Simulation summary

Crystal; Symmetry; Case; Method; Remark; Result; experimental value
In3Al2N4As; Cm, monoclinic; Ge_Al (next to 1 N), 1 out of 6; r²SCAN+SOC; -; density of states within about 0.4 eV of the Fermi level 0.063 states/eV per atom; -
MgPd2Ga; Fm-3m, cubic; (110)-oriented surface, 6.5 Å thick layer; r²SCAN+rVV10; -; density of states within about 0.2 eV of the Fermi level 0.379 states/eV per atom; -
YGaAl2; P4/mmm, tetragonal; V_Al (q = 0), 32-atom supercell; BEEF-vdW; -; density of states within about 0.4 eV of the Fermi level 0.344 states/eV per atom; -
TaMnPt2; I4/mmm, tetragonal; (100)-oriented surface, 7.7 Å thick layer; HSE03; -; "density of states within about 0.2 eV of the Fermi level 0.534 states/eV per atom; spin polarisation near the Fermi level 5.08 %; largest spin moment on one atom 4.592 μB"; -
La5Ni2Sb; Fmmm, orthorhombic; Si_Sb, 1 out of 4; SOGGA; -; density of states within about 0.4 eV of the Fermi level 1.170 states/eV per atom; -
Li2MgI4; Cmmm; Te substituting for I (5-fold site), 1 in 16; HSE06; -; "lattice constant a 8.721 Å; lattice constant b 12.00 Å; lattice constant c 4.150 Å; mean distance from the doped site to its 5 nearest neighbours 3.009 Å; change in volume per atom 0.551 %"; -
wurtzite MgTe; -; Hf_Mg, 1 out of 18; HSE06; -; "calculated widest gap near the Fermi level 2.438 eV; calculated gap between filled and empty levels 0.775 eV; net spin moment of the cell 2 μB; largest spin moment on one atom 1.155 μB"; undoped MgTe (β, wurtzite, P63mc): band gap = 3.49 eV (direct)
SrPdZnGa; R3m, rhombohedral; La_Sr, 1 out of 8; MACE-MPA-0 (machine-learned potential); -; substitution energy -0.2 eV; -
Ta2Co3Sn; -; (10-10)-oriented slab, thickness: approx. 13 Å, indexing: ordered cell, substitution: Ir for outermost Co; HSE06; -; density of states within about 0.2 eV of the Fermi level 0.628 states/eV per atom; -
D019 WCo3; P63/mmc; Sn substituting for Co, 1 in 18; GGA-PBEsol; -; substitution energy 1.8 eV; -
SmScSi; I4/mmm, tetragonal; -; MACE-MPA-0 (machine-learned potential); -; volume 24 Å³ per atom; volume = 23.48 Å³/atom (diffraction)
Zr4NiPtGe2Si2; Cm, monoclinic; -; r²SCAN+rVV10; -; formation energy -1.0 eV per atom; -
Ta3W2Ru; P4/mmm, tetragonal; (101)-oriented surface, 12.1 Å thick layer; r²SCAN+SOC; -; work function 3.8 eV; -
Ba2LaTaO6; R-3; N substituting for O, 1 in 18; GGA-PBEsol; -; substitution energy 5.4 eV; -
Sc3GeS2; P-3m1; (11-20) surface, 3.7 Å film; LDA; doubtful: it includes the strain energy of another functional's geometry; surface energy 1.3 J/m²; -
AgSnSb; F-43m, cubic; H_i (q = 0), 24-atom supercell, elemental reference states; r²SCAN+D3(BJ); doubtful: it includes the strain energy of another functional's geometry; formation energy 1.0 eV; -
Ti2Ta4Nb; P-1, triclinic; (010)-oriented surface, 18.3 Å thick layer; r²SCAN+D3(BJ)-ATM; -; surface energy 2.8 J/m²; -
PtNi5Al6; Cmmm, orthorhombic; (010)-oriented surface, 12.3 Å thick layer; PET-OMat-S (machine-learned potential); -; surface energy 1.5 J/m²; -
FeBi2F8; C2/m, monoclinic; (001)-oriented surface, 8.8 Å thick layer; HSE06; -; largest spin moment on one atom 3.605 μB; -
BaPdSbO6; P312; neutral O vacancy, 27-atom cell; GGA-PBEsol; -; density of states within about 0.4 eV of the Fermi level 0.548 states/eV per atom; -
PtNiCu3; Imm2, orthorhombic; (110)-oriented surface, 8.4 Å thick layer; OFR2; -; density of states within about 0.2 eV of the Fermi level 0.736 states/eV per atom; -
MgCu5; R32; (10-10) surface, 5.2 Å film; r²SCAN; -; calculated band gap 0.0 eV; -
Ni4Cu5; I4/mmm; (101) surface, 9.5 Å film; r²SCAN; -; surface energy 2.2 J/m²; -
Ru3Ir2Cu2Al3; P-1, triclinic; Ru_Ir (q = 0), 30-atom supercell, elemental reference states; optB88-vdW; doubtful: it includes the strain energy of another functional's geometry; formation energy 0.7 eV; -
WMo; R3, rhombohedral; V_Mo (q = 0) (12-fold site), 32-atom supercell; r²SCAN-L; -; density of states within about 0.4 eV of the Fermi level 0.600 states/eV per atom; -
ThRh2B2C; I4/mmm, tetragonal; (100)-oriented surface, 7.7 Å thick layer; r²SCAN; -; surface energy 2.3 J/m²; -
Pd3In; P6_3/mmc, hexagonal; -; OFR2; -; calculated band gap 0.0 eV; -
Ba2AuCu; -; (11-20)-oriented slab, ~9 Å thick, outermost Au replaced by Li; vdW-DF-cx; -; work function 1.6 eV; -
α-BiI; C2/m, monoclinic; Sn_Bi (site 2 of 4), with 6.25% tin; LDA; doubtful: the moment doesn't fit the electron count, so bands are partly filled on this k-mesh; "net spin moment of the cell 0.571 μB; largest spin moment on one atom 0.240 μB"; -
Ti3Ir2Ge3; P-62m, hexagonal; (10-10)-oriented surface, 18.3 Å thick layer; optB88-vdW; -; density of states within about 0.2 eV of the Fermi level 0.782 states/eV per atom; -
BaSr2Zn; -; (110) film, about 8 Å thick (on the ordered crystal's own axes), with K for the outermost Ba; HSE12s+SOC; -; density of states within about 0.2 eV of the Fermi level 1.018 states/eV per atom; -
Zr2Ti2VN5; R3m, rhombohedral; S_N (next to 3 V and 3 Zr), 1 out of 20; LDA; doubtful: the cells may be in different spin or electronic states, so their differences needn't come from the stated change; "net spin moment of the cell 0.001 μB; largest spin moment on one atom 0.001 μB"; -